At the HSE06 level, Mn3Fe9Co2Ni (Cm) (remark: doubtful: it includes the strain energy of another functional's geometry) shows a ΔE_mix vs. R3m MnFe3Ni and R3m MnFe3Co of -69.90 meV per atom.
At the PBEsol level, WNi3Zn2 (P4/mmm) (remark: without LO-TO splitting) shows an ω_max(Γ) of 262 cm^-1.
According to r2SCAN, a (111)-oriented surface of Hf6Al2N (Fm-3m) (15.0 Å thick film) has a D(E) averaged from about 0.2 eV below to about 0.2 eV above EF of 0.858 states/eV per atom.
According to PBEsol, the C_N defect (next to 2 In, 2 Sc and 2 Y) in YSc4In3N8 (C2/m) (site fraction 1/16) has a computed largest spacing between adjacent energy levels near the Fermi level of 0.583 eV and a computed energy of the lowest unoccupied state relative to the highest occupied state of 0.000 eV.
According to HSE06, a neutral Sn vacancy (site 2 of 3) in Sn3Si7 (Imm2) (30-atom cell) has a D(E) averaged from about 0.4 eV below to about 0.4 eV above EF of 0.080 states/eV per atom.
According to MGGAC, a neutral S vacancy (site 6 of 6) in HgZnS2 (Pm) (24-atom cell) has a computed largest spacing between adjacent energy levels near the Fermi level of 1.396 eV and a computed energy of the lowest unoccupied state relative to the highest occupied state of 1.396 eV.
At the HSE06 level, the Sn_Ga defect in GaGeO3 (P-31m) (doped with 25% tin) shows a computed largest spacing between adjacent energy levels near the Fermi level of 2.587 eV and a computed energy of the lowest unoccupied state relative to the highest occupied state of 0.000 eV.
At the vdW-DF2 level, Ba3Ru2ZnO9 (P-3m1) shows a computed band gap Eg of 0.0 eV.
At the SevenNet-l3i5 (machine-learned potential) level, a neutral Li interstitial in MgZn7O8 (I-42m) (32-atom cell, from the pure elements) shows an E_f of -0.6 eV.
According to r2SCAN, HfTi2Pt2NiAl3 (Amm2) has an E_form of -0.9 eV per atom.
According to HSE06, BaAs (P-1) has a computed band gap Eg of 0.5 eV.
According to vdW-DF3-opt2, the Zr_In defect in Ba3In2O6 (I4/mmm) (site fraction 1/6) has a computed largest spacing between adjacent energy levels near the Fermi level of 0.967 eV and a computed energy of the lowest unoccupied state relative to the highest occupied state of 0.000 eV. In experiments on undoped Ba3In2O6 (tetragonal, I4/mmm), the band gap is 2.8 eV (powder).